Simulation summary

compound, symmetry, case, method, remark, result, experiment
Cd3Hg5S6Se2, P3m1, -, PBEsol+D3(BJ), doubtful: it includes the strain energy of another functional's geometry, energy of formation -0.36 eV/atom, -
ordered Hf0.5Zr1.5Ag, P4mm, -, HSE, without LO-TO splitting, top optical phonon 212 cm-1, -
RbNa2Sc3Se6, Cm, -, GGA-PBEsol, -, static permittivity 17.9, -
LaNbS4, I41/a, -, PET-OMAD-S (machine-learned potential), -, energy of formation -1.25 eV/atom, -
Mo3Ir, Pm-3n, at 5 GPa, r²SCAN, -, volume 15.1 Å³/atom, -
GeSi5, I-4m2, -2.4% axial strain in the [001] direction, GFN1-xTB (tight binding), -, "energy relative to the unstrained cell 3.340 meV/atom; uniaxial stress, positive in tension -1.951 GPa", -
ordered In0.8Ga0.2Sb, Imm2, -, PET-OMat-S (machine-learned potential), -, shear modulus (Hill average) 18.60 GPa; Young's modulus (Hill average) 48.23 GPa; Poisson's ratio (Hill average) 0.296; Vickers hardness (empirical estimate) 2.809 GPa; longitudinal speed of sound in a polycrystal 3.459 km/s; transverse speed of sound in a polycrystal 1.861 km/s, -
ordered Ga0.6Al0.4As, Imm2, -, HSE, -, theoretical smallest direct gap 1.921 eV, "Ga0.6Al0.4As (alloy, F-43m): band gap 1.92 eV (film, 296 K, band-edge photoluminescence peak energy, composition by AES)"
Rb2CdThSe4, P2/m, -, r²SCAN, -, density 5.460 g/cm³; mean distance to the nearest neighbour 3.025 Å; lattice constant a 7.370 Å; lattice constant b 4.302 Å; lattice constant c 8.409 Å; β of the conventional cell 108.5 °, -
BaP3, C2/m, +2% biaxial strain in the (100) plane, HSE, -, theoretical smallest direct gap 1.336 eV, -
YZn3InO6, R3m, -, GGA-PBEsol, without LO-TO splitting, top optical phonon 696 cm-1, -
Ga4N3P, P3m1, -, r2SCAN+SOC, -, density of states within about 0.2 eV of the Fermi level 0.045 states/eV per atom, -
β-Si3N4, -, -1.5% axial strain in the [11-20] direction, MS1, -, "energy relative to the unstrained cell 2.722 meV/atom; uniaxial stress, positive in tension -4.963 GPa", -
Cs2CdSnBr6, Fm-3m, -, GGA-PBEsol, -, volume 35.6 Å³/atom, -
Zn5S3SeTe, Imm2, -, GGA-PBEsol, -, mean electron mass 0.13 m_e, -
TiNbWAl, P4mm, at 5 GPa, PET-MAD-S 1.6 (machine-learned potential), without LO-TO splitting, top optical phonon 320 cm-1, -
Zr4In2CO, P-3m1, -, PET-OMat-S (machine-learned potential), without LO-TO splitting, top optical phonon 572 cm-1, -
MgPdAu6, I4/mmm, -, GGA-PBEsol, without LO-TO splitting, top optical phonon 257 cm-1, -
Ba2CaWO6, C2/m, -, r²SCAN, -, shortest distance from Ba to its first shell of neighbours 2.768 Å; longest distance from Ba to its first shell of neighbours 3.206 Å, -
LaAg2Al2, I4/mmm, -, r²SCAN, -, "resistivity times mean free path, ρλ (along c) 9.760 10⁻¹⁶ Ω m²", -
CaSnCl4, C2/m, on the lattice of CaSnBr4, DFT-LDA, -, theoretical smallest direct gap 3.007 eV, -
HgScAu2Si2, P-6m2, (0001) plane strained biaxially by +3%, HSE, without LO-TO splitting, top optical phonon 300 cm-1, -
ZrTi2N3, P4/mmm, -, r²SCAN, -, energy of formation -1.88 eV/atom, -
CuAu-ordered CuAlSe2, -, -, SCAN+rVV10, -, volume 21.3 Å³/atom, CuAlSe2 (I-42d): volume 21.54 Å³/atom (diffraction)